Simulation summary

compound & symmetry & system & functional & remark & result & measured \\
\hline
V5CoSi2 & P-4m2, No. 115 & - & r2SCAN & - & volume per atom 12.3 Å³/atom & - \\
Ga3PAsSb & P3m1 & P3m1 order with 17% unlike pairs & PET-MAD-S 1.6 (machine-learned potential) & - & enthalpy of formation -0.34 eV atom⁻¹ & - \\
Ti2TaAlIr4Co8 & Fmm2, No. 42 & - & r2SCAN & - & volume per atom 12.8 Å³/atom & - \\
SnV2Te3Se3 & P3m1, No. 156 & - & rev-vdW-DF2 & - & net magnetic moment μ 0.25 μB/atom & - \\
lutetium pyrosilicate & Fd-3m, No. 227 & at the lattice parameters of Sc2Si2O7 & r2SCAN & - & calculated minimum direct energy gap 5.959 eV & unstrained Lu2Si2O7 (C2/m): optical gap 7.15 eV (10 K, exciton peak in synchrotron VUV luminescence excitation) \\
ZrMo3V2N6 & P3m1, No. 156 & - & PET-OMat-S (machine-learned potential) & - & Voigt–Reuss–Hill shear modulus 199.9 GPa; polycrystalline Young's modulus (Hill) 491.7 GPa; c11 493.6 GPa; c12 151.1 GPa; c13 199.9 GPa; c33 684.4 GPa & - \\
MoSn2S4Se2 & C2/m, No. 12 & under biaxial strain of +1% in the (001) plane & rev-vdW-DF2 & - & calculated E_gap 0.00 eV & - \\
Rh6NiCu & C2/m, No. 12 & - & MACE-MPA-0 (machine-learned potential) & - & Voigt–Reuss–Hill shear modulus 108.8 GPa; polycrystalline Young's modulus (Hill) 283.8 GPa; ν_H 0.305; longitudinal wave speed c_L in a polycrystal 5.848 km s⁻¹; shear sound speed (polycrystalline) 3.100 km s⁻¹; Debye temperature (elastic) 432.5 K & - \\
CaSiCl6 & Fm-3m & - & PBEsol+D3 & - & electron band mass 0.45 m₀ & - \\
Ta2CrGe3C6 & P3m1, No. 156 & - & HSE06 & - & net magnetic moment μ 0.23 μB/atom & - \\
Hf3Mn3Ru4Ir2 & P4/mmm, No. 123 & - & HSE06 & - & volume per atom 15.5 Å³/atom & - \\
Ge2Hg2STe3 & P4/mmm, No. 123 & - & PBEsol & - & electronic DOS in a window of about ±0.2 eV centered on the Fermi energy 0.315 states/eV per atom & - \\
YPt2Zn3 & P6/mmm & - & rMS-RPBEl & doubtful: it includes the strain energy of another functional's geometry & enthalpy of formation -0.76 eV atom⁻¹ & - \\
YbPdAs & P-62m, No. 189 & 2 GPa & PBEsol & doubtful: the pseudopotential, basis or grid may have caused an error & volume per atom 17.9 Å³/atom & - \\
Cu2NiSn & P4/mmm, No. 123 & - & PBEsol & - & volume per atom 13.3 Å³/atom & Cu2NiSn (Fm-3m): volume 13.26 Å³/atom (diffraction) \\
NiOBr & Pmmn, No. 59 & - & BEEF-vdW & - & volume per atom 17.8 Å³/atom & - \\
SmFeGe & P4/nmm, No. 129 & - & PBEsol+U+SOC & - & electronic DOS in a window of about ±0.2 eV centered on the Fermi energy 1.370 states/eV per atom; largest local spin magnetic moment μ_spin 5.153 μB; largest absolute orbital contribution to an atom's magnetic moment 2.009 μB & - \\
In3Ga3P2As4 & P3m1 & +1.6% biaxial strain in the (11-20) plane & SG4 & - & elastic strain energy 4.330 meV/atom; mean biaxial stress (tension positive) 1.901 GPa & - \\
C9H8ClNO3 & P-1, No. 2 & 6 GPa & rVV10 & doubtful: the cell isn't fully relaxed & electron band mass 2.04 m₀ & - \\
NiCo2 & Fd-3m & - & PBEsol+DMFT & - & largest paramagnetic-state d-shell local moment at long times 0.937 μB; max. d-shell μ_inst 1.619 μB; QP mass enhancement 2.648 & - \\
ScSeCl & Pmmn & - & r2SCAN & - & directionally averaged hole effective mass (harmonic mean) 0.569 m₀ & - \\
Cd3Se2Te & P3m1, No. 156 & - & SevenNet-0 (machine-learned potential) & - & volume per atom 32.0 Å³/atom & - \\
Cd2Mg6S5Te3 & P3m1, No. 156 & - & SevenNet-0 (machine-learned potential) & - & volume per atom 27.7 Å³/atom & - \\
cubic calcium fluoride & - & under biaxial strain of +1.5% in the (110) plane & HSE03 & - & calculated minimum direct energy gap 9.177 eV; directionally averaged hole effective mass (harmonic mean) 1.946 m₀ & unstrained CaF2 (Fm-3m): smallest direct gap 12.1 eV (far-UV reflectance) \\